First-principles data

1. wolframite NiWO$_{4}$: CHGNet 0.3.0 (machine-learned potential) volume 11.2 Å3/atom; vs experimental value: volume = 10.65 Å³/atom (diffraction)
2. NaNO2 (Imm2), -0.8% uniaxial strain along [010]: GGA-PBE volume 14.0 Å3/atom; vs experimental value: unstrained NaNO2 (Imm2): volume = 13.92 Å³/atom (diffraction)
3. RuWN2 (R-3m): GGA-PBEsol volume 9.7 Å3/atom
4. SiO2 (Fddd), +0.5% uniaxial strain along [100]: GGA-PBEsol volume 13.9 Å3/atom; vs experimental value: unstrained SiO2 (P3121): volume = 12.62 Å³/atom (diffraction)
5. rhombohedral BaZnF$_{4}$ (R-3m): PET-MAD-S 1.6 (machine-learned potential) volume 14.9 Å3/atom; vs experimental value: BaZnF4 (Cmc21): volume = 14.72 Å³/atom (113 K, diffraction)
6. orthorhombic WO$_{3}$ (Cmcm), +1.6% equibiaxial strain in (010): PET-OMAD-S (machine-learned potential) volume 14.2 Å3/atom; vs experimental value: unstrained WO3 (P21/c): volume = 13.22 Å³/atom (diffraction)
7. rhombohedral Li$_{16}$Ta$_{2}$N$_{8}$O (R-3): GGA-PBE volume 9.7 Å3/atom
8. tetragonal Ba$_{2}$Mn$_{2}$Sb$_{3}$Bi (I4mm): PET-OMat-S (machine-learned potential) volume 31.4 Å3/atom
9. PbCdSe2 (P3m1): PET-OMAD-S (machine-learned potential) volume 32.8 Å3/atom
10. LuYN2 (P4/mmm): GGA-PBEsol volume 13.6 Å3/atom
11. hexagonal Al$_{4}$AsPTe$_{3}$ (P-6m2): MACE-MPA-0 (machine-learned potential) volume 26.9 Å3/atom
12. orthorhombic SnGe$_{2}$O$_{6}$ (C222), at 2.5 gigapascals: SCAN volume 17.7 Å3/atom
13. Y2TaNbO8 (Pnc2): MACE-MPA-0 (machine-learned potential) volume 13.2 Å3/atom
14. cubic Y$_{3}$TlZnP$_{4}$ (P-43m), -1.6% axial strain in the [111] direction: GGA-PBE volume 30.1 Å3/atom
15. wurtzite GaAs (P6$_{3}$mc): GGA-PBEsol volume 23.0 Å3/atom; vs experimental value: GaAs (F-43m): volume = 22.59 Å³/atom (diffraction)
16. tetragonal Sr$_{2}$NbTiO$_{6}$ (P4/mmm), +4.5% equibiaxial strain in (100): PET-OMAD-S (machine-learned potential) volume 13.3 Å3/atom
17. hexagonal Na$_{2}$LiNbO$_{4}$ (P-6m2): revPBE volume 13.5 Å3/atom
18. tetragonal Cu$_{2}$NF (P-4m2): GGA-PBE volume 12.1 Å3/atom
19. rock-salt AgF (Fm-3m): PBE+D3(BJ) volume 15.2 Å3/atom; vs experimental value: volume = 14.89 Å³/atom (diffraction)
20. Hf6C5 (C2/m), +1.6% biaxial strain in the (001) plane: LDA volume 13.3 Å3/atom
21. Sb (Pm-3m): MACE-MPA-0 (machine-learned potential) volume 30.0 Å3/atom; vs experimental value: volume = 31.55 Å³/atom (diffraction)
22. monoclinic CoNi$_{3}$Si$_{4}$ (Pm): r2SCAN+rVV10 volume 11.7 Å3/atom
23. TaNb2B2 (P4/mbm), +3% biaxial strain in the (001) plane: PET-OMAD-S (machine-learned potential) volume 13.0 Å3/atom
24. trigonal Si$_{2}$CGe (P3m1): GGA-PBEsol volume 14.9 Å3/atom